First-principles data

Task: estimate the r2SCAN result for Li₃OCl (space group Pm3̄m, No. 221).
Answer: lattice constant a 3.839 Å
As measured, it has a = 3.91 Å (antiperovskite).

Task: estimate the PBE+D3(BJ) result for a sheet of 1T-SnSSe (4-layer) (remark: doubtful).
Answer: IP 6.3 eV

Q: What does PBEsol give for the (001) facet of rock salt CaTe (t_film = 15.7 Å)?
A: The surface energy σ is 0.4 J/m².

Task: estimate the PBE result for the (112̄0) facet of BiYO₃ (space group P3m1, No. 156) (t_film = 5.6 Å).
Answer: conduction band minimum below the vacuum level 1.9 eV

Task: estimate the PBE result for GaAl₂AsP₂ (space group Imm2, No. 44).
Answer: average nearest-neighbor distance around As (CN = 4) 2.468 Å

Q: What does PBE give for the (001) surface of Ta3N5 (space group Cmcm) (10.3 Å film)?
A: The theoretical energy band gap is 1.2 eV.

Q: What does r2SCAN give for a sheet of SnCuO₂ (space group P4mm, No. 99) (thickness 1 layer) (remark: doubtful: it includes the strain energy of another functional's geometry)?
A: The energy of cleavage is 0.0 J/m².

Task: estimate the SevenNet-l3i5+D3(BJ) (machine-learned potential) result for a neutral vacant Se site (site 1 of 2) in gamma-InSe (space group R3m, No. 160) (28-atom supercell, Se-rich conditions).
Answer: energy of formation 2.0 eV

Q: What does LDA give for Pt2Mo-type VNi₂ (space group Immm, No. 71) (remark: doubtful: it includes the strain energy of another functional's geometry)?
A: The heat of formation is -0.3 eV/atom.

Task: estimate the PBE result for a neutral Ni vacancy (next to 2 Co, 8 Fe and 2 Ni) in Fe4CoNi3 (space group Cmmm) (32-atom cell).
Answer: mean outward relaxation of the nearest neighbours around the defect -0.018 Å and largest displacement of a host atom 0.040 Å

Task: estimate the PW91 result for Sc₂Al₃GaN₆ (space group Cm, No. 8).
Answer: theoretical energy band gap 1.5 eV

Task: estimate the PBE result for the (110) facet of Sc₂AlN₃ (space group I4/mmm, No. 139) (t_film = 11.0 Å).
Answer: surface energy σ 1.0 J/m²

Q: What does PET-OMAD-S (machine-learned potential) give for CsRbAgBiBr₆ (space group P4mm, No. 99)?
A: The heat of formation is -1.2 eV/atom.

Task: estimate the PET-OMAD-S (machine-learned potential) result for a neutral native Zn interstitial in ordered Cd₀.₅Zn₀.₅S₀.₅Se₀.₅ (space group Cm, No. 8) (pure-element reservoirs, 36-atom supercell).
Answer: energy of formation 1.9 eV

Task: estimate the r2SCAN result for ordered Si₀.₇₅Ge₀.₂₅O₂ (space group P2, No. 3).
Answer: volume 8 Å3/atom

Q: What does PBE give for HfSiS (space group P4/nmm)?
A: The theoretical energy band gap is 0.0 eV.
Measurements on it find a band gap of 0 eV (PbFCl-type tetragonal, metallic, no gap).

Task: estimate the PBE result for full-Heusler Ni₂MnSn.
Answer: net magnetic moment μ 1.0 μB per atom
Experiment gives it a saturation moment per atom of 1.012 μB (saturation magnetisation).

Q: What does HSE06@PBE give for Zr substituting for Y in tetragonal YOCl (space group P4/nmm) (1 in 8)?
A: The theoretical width of the largest electronic gap close to EF is 4.774 eV, the theoretical highest occupied to lowest unoccupied eigenvalue gap is 1.754 eV, the total magnetic moment per cell is 1 μ_B and the largest local magnetic moment (spin contribution) is 0.537 μ_B.

Q: What does PBEsol give for the (010) facet of NbW₂Mo (space group Imm2, No. 44) (t_film = 9.1 Å)?
A: The density of electronic states g(E) within roughly 0.2 eV on either side of the Fermi level is 0.712 states/eV per atom.

Q: What does PBEsol give for a neutral native Sn interstitial in Hf₂ZrSnO₈ (space group Fmm2, No. 42) (pure-element reservoirs, 24-atom supercell) (remark: doubtful: it relaxed to a cell whose proportions differ from the given one's by over 8%)?
A: The energy of formation is 8.8 eV.

Task: estimate the PBE result for In₂O₃ (space group C2/m, No. 12).
Answer: lattice constant a 12.32 Å, unit-cell parameter b 3.364 Å, c 6.922 Å, density 6.693 g/cm³, mean NN distance 2.111 Å and conventional unit-cell parameter β 106.2 °
As measured, In2O3 (cubic, Ia-3) has a density of 7.18 g/cm³ (298 K).

Q: What does PBE give for Pb₃Se₂Te (space group C2/m, No. 12)?
A: The lattice constant a is 7.752 Å, the unit-cell parameter b is 13.44 Å, the c is 7.754 Å, the density is 7.916 g/cm³, the mean NN distance is 3.122 Å and the conventional unit-cell parameter β is 109.5 °.

Task: estimate the PBE result for the (001) facet of CoFe (space group Imma, No. 74) (t_film = 4.0 Å).
Answer: WF 4.6 eV

Task: estimate the PBE result for the (100) facet of ordered NiGe₀.₅Si₀.₅ (space group Pmn2₁, No. 31) (t_film = 5.0 Å) (remark: doubtful: it includes the strain energy of another functional's geometry).
Answer: surface energy σ 1.8 J/m²